Cd₂PrSb (P4/mmm) was studied in r²SCAN+rVV10, where its density equals 7.90 g/cm³, its energy above competing phases equals 151 meV/atom and its states at Fermi level equals 0.40 per eV per atom.
Cs2Cd3Te4 (Ibam) was studied in GGA-PBEsol, where its volume equals 37 Å³/atom. When Cs2Cd3Te4 (Ibam) is measured, the volume is 37.08 Å³/atom (diffraction).
Within r²SCAN, Co₃Fe₅ (Im3̄m) is found to have a density of 8.30 g/cm³, an energy above competing phases of -1 meV/atom, a cohesive energy of 4.86 eV/atom and a states at Fermi level of 0.24 per eV per atom.
Within r²SCAN, Na4MgSi2Se6 (C2) is found to have a formation energy of -1.1 eV/atom.
Re at infinite dilution in Hf₅Sc₃N₈ (R3̄m) was studied in r²SCAN, where its heat of solution of Re equals 2.30 eV, its heat of solution of Re at saturation equals 2.32 eV and its change of volume by one atom of Re equals -4.2 Å³.
Within HSE, In2GeTe (I-42d) is found to have a theoretical least direct gap of 0.50 eV and a theoretical band gap with spin-orbit coupling of 0.31 eV.
Within r²SCAN+rVV10, Pb₂Rb₂Te₃ (Pnma) is found to have a shear modulus of 10 GPa and a Young's modulus of 25 GPa.
CuPd₃Ca₂ (R3̄m) was studied in r²SCAN, where its density equals 7.04 g/cm³, its energy above competing phases equals -29 meV/atom, its cohesive energy equals 4.02 eV/atom and its states at Fermi level equals 0.36 per eV per atom.
Within r²SCAN+rVV10, Cu₃Pd₅ (Cmmm) is found to have a bulk modulus of 186 GPa.
PN₅S₃F₂ (R3m) was studied in r²SCAN, where its electronic permittivity by r2SCAN equals 3.06.
Ti₅CN₄ (R3̄m) was studied in r²SCAN, where its bulk modulus equals 290 GPa.
AlBe₂Ru₂ (I4/mmm) was studied in r²SCAN, where its bulk modulus equals 202 GPa.
Within r²SCAN, under hydrostatic pressure, wurtsalt ZnZrN2 (P3m1) is found to have a bulk modulus under hydrostatic pressure of 193 GPa.
Hg₈AuAs₁₅ (Cm) was studied in r²SCAN+rVV10, where its magnetic moment equals 0.0 μB/atom.
Within r²SCAN+rVV10, the GaZnAgSe₃ (301) surface (C222) is found to have a surface energy of 0.5 J/m2.
L21 SnTiNi₂ was studied in r²SCAN, where its theoretical band gap equals 0.0 eV. In experiments on SnTiNi2 (Fm-3m), the band gap is 0 eV (Heusler, a metal, no gap).
PbY5Te4 (I4/m) was studied in r²SCAN+rVV10, where its bulk modulus equals 65 GPa.
Within r²SCAN, a neutral O vacancy (V_O) in WMn₂ZnO₆ (R3) (under oxygen-rich conditions) is found to have a formation energy of 4.6 eV.
Within r²SCAN+rVV10, the BiTeSe₄ (011) surface (P2/m) is found to have a work function of 5.1 eV.
Within r²SCAN, Ru₁₆MnCa₇O₄₈ (P3̄1m) is found to have a bulk modulus of 110 GPa.
Within r²SCAN, the (11-1) surface of Ba2GeP2 (P21/c) is found to have an ionization potential of 2.9 eV.
Within r²SCAN, the Zn₂Au₄Ag₅ (100) surface (P2/m) is found to have a work function of 4.5 eV.
F incorporated on the O sublattice (F_O) in orthorhombic inverse perovskite Sr₃SiO was studied in a hydrogen-like model (on r²SCAN+rVV10's band mass) (remark: a hydrogen-like estimate), where its defect's donor level by HSE06, below the conduction-band bottom equals 0.00 eV and its defect's deepest level by HSE06, from the nearer band edge equals 0.00 eV.
Within r²SCAN, of the electrons alone, at long wavelengths, hardystonite (ZnCa₂Si₂O₇) is found to have a birefringence of 0.010 and a refractive index of 1.697. As measured, it has a refractive index of 1.657 (at 589 nm, along c).
Within r²SCAN, Ni₁₂FeTi₃ (P6̄m2) is found to have a density of 8.33 g/cm³, an energy above competing phases of 26 meV/atom, a cohesive energy of 5.02 eV/atom and a states at Fermi level of 0.47 per eV per atom.
The (010) surface of Cu8Ga7SbO16 (P1) was studied in r²SCAN (remark: perhaps lowered by a distortion), where its surface energy equals 0.7 J/m2.
Within r²SCAN, LiBC₄N₄ (P4̄3m) is found to have a formation energy of 0.0 eV/atom.
Within r²SCAN, the (001) surface of Ba4ZnSi3 (Pmm2) is found to have a surface energy of 0.2 J/m2.
BiZr (Cmcm) was studied in r²SCAN, where its volume equals 25 Å³/atom. As measured, it has a volume of 24.80 Å³/atom (293 K, diffraction).
Within the study of doping limits (r²SCAN, against HSE06's band edges), Ta₂Sr₃O₈ (C2/c) is found to have a p-type doping limit above the valence-band top of 1.76 eV.
Within LDA, Y₃GeN₂ (P6₃/mmc) is found to have a formation energy of -1.6 eV/atom.
Er5GeS4 (I4/m) was studied in r²SCAN (remark: 4f moments left out), where its magnetic moment equals 0.0 μB/atom.